DFT results

1. SrPd<sub>4</sub>AlSn<sub>2</sub> (R-3m): r2SCAN formation energy -0.70 eV/atom
2. LaIrP (I4<sub>1</sub>md): r2SCAN reflectance (450 nm) 44 %, reflectance (550 nm) 47 %, reflectance (633 nm) 46 %, reflectance (650 nm) 45 %
3. Ti<sub>12</sub>Nb<sub>6</sub>Ir (R-3): r2SCAN reflectance (450 nm) 60 %, reflectance (550 nm) 62 %, reflectance (633 nm) 64 %, reflectance (650 nm) 65 %
4. HgIn4Te2Se (P2/m): r²SCAN+rVV10 bulk modulus 46 GPa
5. Mn<sub>3</sub>Co<sub>3</sub>Si<sub>2</sub> (R3m): r2SCAN mean Bader basin volume (Mn) 10.2 Å³, mean Bader basin volume (Co) 11.4 Å³, mean Bader basin volume (Si) 12.4 Å³
6. Cs<sub>2</sub>Li<sub>3</sub>GaSe<sub>4</sub> (Ibam): r²SCAN+rVV10 mean Bader basin volume (Cs) 36.8 Å³, mean Bader basin volume (Li) 3.7 Å³, mean Bader basin volume (Ga) 14.3 Å³, mean Bader basin volume (Se) 40.4 Å³
7. YbPdGe (Imm2): r2SCAN electrons per atom (filled shells, Ge 4s) 1.2, band centre from the Fermi level (filled shells, Ge 4s) -8.77 eV, electrons per atom (filled shells, Ge 4p) 2.9, band centre from the Fermi level (filled shells, Ge 4p) -2.78 eV
8. CsMo<sub>3</sub>Br<sub>3</sub>Cl<sub>4</sub> (P-31c): r²SCAN + spin-orbit coupling valence spin splitting 0.00 meV, valence spin splitting coefficient α 0.00 eV Å, conduction spin splitting 0.00 meV, conduction spin splitting coefficient α 0.00 eV Å
9. La<sub>8</sub>RhPt<sub>5</sub> (I-4): r2SCAN volume 27.2 Å³/atom
10. FeSi-type RuSi: GW (G₀W₀@HSE06) calculated least direct gap 0.74 eV, quasiparticle weight at valence top 0.78, quasiparticle weight at conduction bottom 0.76, calculated band gap with spin-orbit coupling 0.52 eV, calculated least direct gap with spin-orbit coupling 0.66 eV; vs lab value: band gap = 0.31 eV (activated resistivity)
11. Na<sub>2</sub>SbF<sub>6</sub> (P4<sub>2</sub>/mnm): r²SCAN shifted to the HSE06 gap calculated onset above band gap 0.20 eV, onset of direct absorption at 10 per μm 1.70 eV, direct absorption at 589 nm 0.0051 per μm, efficiency of an ideal solar cell 0.5 μm thick by direct absorption 11.0 %
12. FeNiAs (P4/nmm): r2SCAN net magnetic moment 0.89 μB/atom
13. Rb<sub>3</sub>Tl<sub>2</sub>AgCl<sub>6</sub> (C2/m): r²SCAN+rVV10 formation energy -1.61 eV/atom
14. Y4ZnInO (Cmcm): r2SCAN resistivity times mean free path along worst axis 51.6 ×10⁻¹⁶ Ω m²
15. Ba<sub>2</sub>ICl<sub>3</sub> (P-4m2): r²SCAN+rVV10 mean Bader charge (Ba) 1.60 e, mean Bader charge (I) -0.71 e, mean Bader charge (Cl) -0.83 e
16. Ag<sub>2</sub>AsTeS<sub>4</sub> (P1): r²SCAN+rVV10 interband ε2 (3 eV) 4.9, interband ε2 (5 eV) 5.8